r²SCAN+rVV10 gives KNa2SbI6 (P4/m) a hole eff. mass (directional harmonic avg.) of 0.825 mₑ. GFN1-xTB (tight binding) gives ordered Si$_{0.5}$Sn$_{0.5}$ (Fmmm, #69) (under biaxial strain of -2.4% in the (010) plane) (remark: doubtful: it relaxed to a cell whose proportions differ from the given one's by over 8%; without LO-TO splitting) a maximum zone-center phonon frequency (no LO-TO splitting) of 517 cm-1. DFT-PBE predicts that Pb$_3$Cd$_3$S$_2$Se$_4$ (P4mm, #99) (under biaxial strain of -0.8% in the (110) plane) has a mean atomic volume of 25.8 Å^3/atom. GW (G0W0@PBE) gives 4H-SiC (P63mc) (at 4 GPa) a calculated band gap of 3.13 eV. Experiment gives SiC (4H, P63mc) at ambient pressure a band gap of 3.26 eV (below 5 K). PET-OMat-S (machine-learned potential) gives antifluorite Mg$_2$Ge a G$_H$ of 37.05 GPa, a Young's modulus (Voigt–Reuss–Hill average) of 89.46 GPa, an elastic stiffness coefficient c$_{11}$ of 103.9 GPa, an elastic stiffness coefficient c$_{12}$ of 24.50 GPa, an elastic stiffness coefficient c$_{44}$ of 35.39 GPa and a Voigt-Reuss-Hill Poisson ratio ν$_{VRH}$ of 0.207. In the lab, Mg2Ge (Fm-3m) shows a shear modulus of 46.9 GPa (single crystal, isotropic average of measured single-crystal elastic constants), a C11 of 117.9 GPa, a C12 of 23 GPa (sound velocities) and a C44 of 47 GPa (single crystal, 298 K, adiabatic). DFT-PBE predicts that gamma-TiH (P42/mmc) (at 10 GPa) has a mean atomic volume of 9.3 Å^3/atom. SCAN predicts that MgTiO3 (P4mm) (remark: doubtful) has a hole eff. mass (directional harmonic avg.) of 1.423 mₑ. PET-OMat-S (machine-learned potential) gives Ni5Te8 (P-3m1) (remark: without LO-TO splitting) a maximum zone-center phonon frequency (no LO-TO splitting) of 218 cm-1. DFT-PBEsol gives ordered In$_{0.75}$Ga$_{0.25}$Sb (P-43m, #215) (remark: without LO-TO splitting) a maximum zone-center phonon frequency (no LO-TO splitting) of 192 cm-1. PET-OMAD-S (machine-learned potential) predicts that WMoSe6 (Cmmm) has a lowest zone-centre optic mode frequency (negative when imaginary) of -110.2 cm-1. DFT-PBE predicts that AuCuV$_2$Se$_4$ (P-6m2, #187) has a calculated band gap of 0.00 eV. PBE+D3(BJ) gives ordered In$_{0.25}$Ga$_{0.75}$Te (P3m1, #156) (-2% [1-100] uniaxial strain) (remark: doubtful: the gap is so narrow that the bands may be crossed or inverted) a calculated minimum vertical band gap of 0.392 eV. r²SCAN+rVV10 gives NiSb$_2$F$_{12}$ (P-1, #2) a mean atomic volume of 12.4 Å^3/atom. GFN1-xTB (tight binding) predicts that GeSi$_2$ (Imm2, #44) has a lowest zone-centre optic mode frequency (negative when imaginary) of 87.18 cm-1. PET-OMat-S (machine-learned potential) predicts that ordered CdSe$_{0.5}$Te$_{0.5}$ (P-4m2, #115) has an elastic stiffness coefficient c$_{44}$ of 19.71 GPa, a Voigt-Reuss-Hill Poisson ratio ν$_{VRH}$ of 0.340, a polycrystalline P-wave velocity of 3.285 km s⁻¹, a transverse acoustic velocity v$_T$ in polycrystalline form of 1.618 km s⁻¹ and a Debye temperature derived from elastic moduli of 168.5 K. DFT-r2SCAN gives Mg$_3$Zn$_2$CdO$_6$ (Pm, #6) (-1.6% [010] uniaxial strain) a calculated minimum vertical band gap of 1.627 eV. PBE+D3(BJ) predicts that Al$_4$PN$_3$ (P-43m, #215) (remark: doubtful) has an empirically estimated Vickers hardness of 11.62 GPa, a polycrystalline P-wave velocity of 9.233 km s⁻¹, a transverse acoustic velocity v$_T$ in polycrystalline form of 5.072 km s⁻¹ and a Debye temperature derived from elastic moduli of 724.4 K. DFT-PBEsol gives WNbAl10 (P312) (-2% uniaxial strain along [0001]) (remark: doubtful) a DOS within ~0.4 eV of E$_F$ of 0.298 states/eV per atom. DFT-PBEsol predicts that GaB4As5 (Cm) has a mean atomic volume of 15.2 Å^3/atom. MACE-MPA-0 (machine-learned potential) predicts that PbSi6C7 (R3m) has a bulk elastic modulus of 204 GPa. DFT-r2SCAN predicts that SrPd$_2$AsSb (I4mm, #107) has a cell parameter a of 4.523 Å, a c of 10.68 Å, a density of 7.558 g cm⁻³ and a nearest-neighbor distance averaged over all atoms of 2.748 Å. DFT-PBE predicts that a sheet of Mn$_2$P$_2$S$_3$Te$_3$ (biaxially strained in plane by +1%) has a magnetic moment of 0.86 μB per atom. PET-OMAD-S+D3(BJ) (machine-learned potential) predicts that KAuZrS$_3$ (Cmcm, #63) has a bulk elastic modulus of 48 GPa. DFT-r2SCAN predicts that WSnS$_4$ (Imma, #74) (remark: doubtful: it includes the strain energy of another functional's geometry) has an enthalpy of formation of -0.51 eV atom⁻¹.